First-principles data

With PET-OMat-S (machine-learned potential), we obtain for SnSi2 [I41/amd] a Tr(κL)/3 at room temperature of 36.16 W/m·K, a lattice thermal conductivity perpendicular to the c axis at room temperature of 42.07 W/m·K, a lattice thermal conductivity κL along c at room temperature of 24.34 W/m·K and an average κL at room temperature (isotopically pure) of 40.99 W/m·K.
Calculations on Hf4AgC2S [P-6m2] with HSE03 yield a density of electronic states g(E) within roughly 0.2 eV on either side of the Fermi level of 0.434 states/eV per atom.
With HSE06 hybrid DFT, we obtain for hexagonal vanadium zinc copper carbide (V4ZnCuC2) [P-6m2] a calculated band gap Eg of 0.00 eV.
Calculations on CdHg3SSe3 [Pm] with PET-MAD-S 1.6 (machine-learned potential) yield a transverse wave speed cT in a polycrystalline solid of 1.378 km/s and an elastic Debye temperature θD of 151.2 K.
Calculations on cubic NbRu2Al intermetallic [Fm-3m] with HISS yield a lowest optical phonon frequency at Γ (imaginary shown as negative) of 223.8 cm⁻¹.
With PBEsol on HSE06 bands with spin–orbit coupling, we obtain for Ag2InGaO4 [P-3m1] an isotropic average of the electron mobility at room temperature of 280.9 cm²/(V s), a basal-plane electron mobility at room temperature of 234.4 cm²/(V s) and a mobility of electrons parallel to the c axis at room temperature of 373.9 cm²/(V s).
With r2SCAN meta-GGA, we obtain for rhombohedral B5In2Sb7 [R3m] a mean atomic volume of 22.1 Å^3/atom.
Calculations on rhombohedral tantalum niobium tungsten oxide (Ta2NbWO6) [R3] with GGA-PBEsol yield a highest Γ-point phonon frequency of the simulation cell of 606.9 cm⁻¹.
With GGA-PBEsol, we obtain for rhombohedral ordered SnS1.75Te0.25 [R3m] a G_Hill of 24.08 GPa, an isotropic Young's modulus in the Voigt–Reuss–Hill (VRH) scheme of 60.00 GPa, an elastic tensor component C11 of 69.24 GPa, an elastic tensor component C12 of 21.70 GPa and an elastic tensor component C13 of 21.49 GPa.
Calculations on cubic tetrafluorosilane (SiF4) [I-43m] (at a pressure of 6 GPa) with r2SCAN+D3(BJ) (remark: without LO-TO splitting) yield a maximum zone-center phonon frequency (no LO-TO splitting) of 988 cm⁻¹.
Calculations on tetragonal Y3Au2Ga intermetallic [P4/mmm] with GGA-PBEsol yield a lowest optical phonon frequency at Γ (imaginary shown as negative) of 47.50 cm⁻¹, a phonon-limited basal-plane resistivity at room temperature of 39.68 μΩ cm, a phonon-limited resistivity along the c axis at room temperature of 55.43 μΩ cm, an electron-phonon interaction constant lambda of 0.506 and a 300 K electron mean free path of 4.359 nm.
With rMS-RPBEl, we obtain for rhombohedral BaRh2Cd intermetallic [R-3m] a ΔHf of -0.13 eV/atom.
With r2SCAN meta-GGA, we obtain for tetragonal lutetium arsenate (LuAsO4) [P4/nbm] a mean atomic volume of 11.2 Å^3/atom. As measured, LuAsO4 (I41/amd) has a volume of 12.53 Å³/atom (diffraction).
With GGA-PBEsol, we obtain for orthorhombic magnesium tungsten oxide (MgWO4) [Cmcm] (remark: doubtful) a me* of 4.44 mₑ.
Calculations on trigonal CdS3Te3Zn5 [P3m1] (lattice parameters set to MgZn5S3Te3 values) with HSE06 hybrid DFT yield a calculated band gap Eg of 0.64 eV.
Calculations on tetragonal strontium gallium silicide (SrGaSi) [I4_1md] with r2SCAN meta-GGA yield a density of electronic states g(E) within roughly 0.2 eV on either side of the Fermi level of 0.390 states/eV per atom, an unscreened plasma energy averaged over polarisation directions of 4.151 eV, an intraband plasma frequency ωp (E ∥ ab) of 4.272 eV, an intraband plasma frequency ωp (E ∥ c) of 3.897 eV, a direction-averaged ρλ of 18.12 10⁻¹⁶ Ω m² and a basal-plane ρλ of 17.25 10⁻¹⁶ Ω m².
Calculations on tetragonal magnesium zinc oxide (Mg2ZnO3) [I4/mmm] with r2SCAN meta-GGA yield an a of 2.989 Å, a c of 12.66 Å, a D_calc of 4.756 g/cm^3, an average nearest-neighbour interatomic distance of 2.101 Å, a shortest Zn–neighbor distance in the first coordination shell of 2.114 Å and a maximum distance from Zn to its first-shell neighbors of 2.132 Å.
Calculations on Mg3Hg2ZnSe6 [P3m1] with vdW-DF2 yield a ΔHf of -0.83 eV/atom.
Calculations on cubic NbLiCu4 intermetallic [F-43m] with HSE06 hybrid DFT (remark: without LO-TO splitting) yield a maximum zone-center phonon frequency (no LO-TO splitting) of 363 cm⁻¹.
With MS2, we obtain for cubic MoAl intermetallic [Fd-3m] a density of electronic states g(E) within roughly 0.2 eV on either side of the Fermi level of 0.277 states/eV per atom.
With DD-r2SCANH, we obtain for AgMg2GaS4 [I-42m] a calculated direct gap Eg,dir of 4.086 eV.
Calculations on Ti8CuAgZn2 [I4/mmm] with vdW-DF-cx (remark: doubtful: it includes the strain energy of another functional's geometry) yield a ΔHf of -0.12 eV/atom.
With DFT-LDA, we obtain for CdPbO3 [R-3] (on the lattice of CdSnO3) (remark: without LO-TO splitting) a maximum zone-center phonon frequency (no LO-TO splitting) of 612 cm⁻¹.
Calculations on orthorhombic barium hexafluorozirconate (BaZrF6) [Cmme] with HSE06+BSE yield a lowest direct exciton binding energy of 2.405 eV, an energy of the first bright exciton of 6.778 eV and a n_BSE(589 nm) of 1.636.
With r2SCAN meta-GGA, we obtain for trigonal Br6CsLiRbRh [P3m1] (under biaxial strain of +3% in the (11-20) plane, other dimensions fixed) a calculated band gap Eg of 1.83 eV.
With HSE06 hybrid DFT, we obtain for cubic Rh2CuAl intermetallic [Fm-3m] a density of electronic states g(E) within roughly 0.2 eV on either side of the Fermi level of 0.470 states/eV per atom and an average band velocity magnitude at EF of 7.178 10⁵ m/s.
With r2SCAN meta-GGA, we obtain for NaLi3Be2S4 [Cm] an average high-frequency dielectric constant of 4.136 and a directionally averaged long-wavelength refractive index of 2.034.
Calculations on cubic titanium trialuminide (under biaxial strain of +1% in the (001) plane, other dimensions fixed) with HSE03 (remark: without LO-TO splitting) yield a maximum zone-center phonon frequency (no LO-TO splitting) of 342 cm⁻¹.
Calculations on hexagonal BrHISc [P6_3mc] with r2SCAN+rVV10 yield a me* of 1.35 mₑ.
With M11, we obtain for triclinic H2I5In [P1] a calculated band gap Eg of 7.86 eV.
With GGA-PBEsol, we obtain for trigonal potassium lithium cadmium sulfide (KLiCdS2) [P3m1] an elastic tensor component C13 of 21.03 GPa, an elastic tensor component C33 of 58.43 GPa, an elastic tensor component C44 of 21.54 GPa, a νH of 0.261, an aggregate compressional wave velocity VP of 4.440 km/s and a transverse wave speed cT in a polycrystalline solid of 2.526 km/s.
Calculations on orthorhombic tin monoselenide (SnSe) [Fmm2] with vdW-DF3-opt2 (remark: doubtful) yield a calculated band gap Eg of 0.00 eV. In experiments on SnSe (orthorhombic (GeS-type, Pnma)), the band gap is 0.99 eV (single crystal, 20 K, x-polarised optical absorption).